Calculated properties

[r²SCAN] SiSn (F-43m): volume = 27.2 Å³/atom
[AM05] α-Ti (P63/mmc), +1% uniaxial strain along [11-20]: volume = 16.7 Å³/atom; vs measured: unstrained Ti (P63/mmc): volume = 17.66 Å³/atom (diffraction)
[HSE06+D3] Bi2Se2IBr (Pm): volume = 34.7 Å³/atom
[HSE] InGa2B2As5 (R3m): volume = 20.1 Å³/atom
[vdW-DF3-opt2] Ge3SnTe4 (P3m1): volume = 31.5 Å³/atom
[r²SCAN] Ag2F6Sn (P-31m): volume = 15.3 Å³/atom
[MACE-MPA-0 (machine-learned potential)] B2Co3Sc (P6/mmm): volume = 10.1 Å³/atom; vs measured: volume = 10.27 Å³/atom (diffraction)
[r²SCAN] Cr4Mg (I4/m): volume = 12.5 Å³/atom
[HSEsol] SbTe5 (P2/m), +2% biaxial strain in the (001) plane: volume = 31.7 Å³/atom
[r²SCAN] Hf2Pt2Sr (I4/mmm): volume = 23.4 Å³/atom
[LDA] Au2RhZr (P4/mmm): volume = 16.5 Å³/atom
[PET-OMat-S+D3(BJ) (machine-learned potential)] BiSbSeTe2 (P2/m): volume = 30.7 Å³/atom
[MACE-MPA-0+D3(BJ) (machine-learned potential)] fergusonite lutetium niobate, +2.4% uniaxial strain along [100]: volume = 12.0 Å³/atom
[vdW-DF2] O6Pd2PtRe (Cmmm): volume = 12.6 Å³/atom
[vdW-DF-cx] SrIr2Zn (R-3m): volume = 22.0 Å³/atom
[SevenNet-0+D3(BJ) (machine-learned potential)] Ga2NbO8Ta (Cm): volume = 12.7 Å³/atom
[r²SCAN] Pt2Rh (Immm): volume = 14.8 Å³/atom
[GGA-PBEsol] MgSe3TeZn3 (Amm2), +1.5% biaxial strain in the (001) plane: volume = 24.9 Å³/atom
[r²SCAN] HfNb5 (C2/m): volume = 18.6 Å³/atom
[r²SCAN] cristobalite-type germania (P41212), +2% biaxial strain in the (110) plane: volume = 15.1 Å³/atom; vs measured: unstrained GeO2 (P42/mnm): volume = 9.21 Å³/atom (diffraction)
[r²SCAN] As5B2Ga3 (I-4m2): volume = 18.8 Å³/atom
[PET-OMAD-S (machine-learned potential)] Zn4STe3 (R3m): volume = 25.7 Å³/atom
[r2SCAN+D3(BJ)] 1T-TaTe2 (P-3m1): volume = 27.2 Å³/atom; vs measured: TaTe2 (C2/m): volume = 26.32 Å³/atom (diffraction)
[rVV10] Ge4OS7 (Cm): volume = 19.6 Å³/atom
[r²SCAN] tin triphosphide (SnP3) (Pmm2): volume = 19.4 Å³/atom; vs measured: SnP3 (R-3m): volume = 20.65 Å³/atom (diffraction)
[AM05] SrAs2 (P21/m): volume = 25.4 Å³/atom
[SCAN] Li3ReO4 (I-42m): volume = 10.8 Å³/atom
[TPSSh] BeCdSi2As4 (I-4), -2.25% uniaxial strain along [001]: volume = 21.3 Å³/atom
[PET-MAD-S 1.6 (machine-learned potential)] SSeZn2 (P-4m2): volume = 21.1 Å³/atom
[LDA] AlGa2PTe3 (Cm): volume = 26.6 Å³/atom
[LDA] silicon carbide (SiC) (Imm2): volume = 10.6 Å³/atom; vs measured: SiC (R3m): volume = 10.35 Å³/atom (diffraction)
[AM05] BrCdS2Sb (C2/m): volume = 24.5 Å³/atom; vs measured: volume = 24.56 Å³/atom (293 K, diffraction)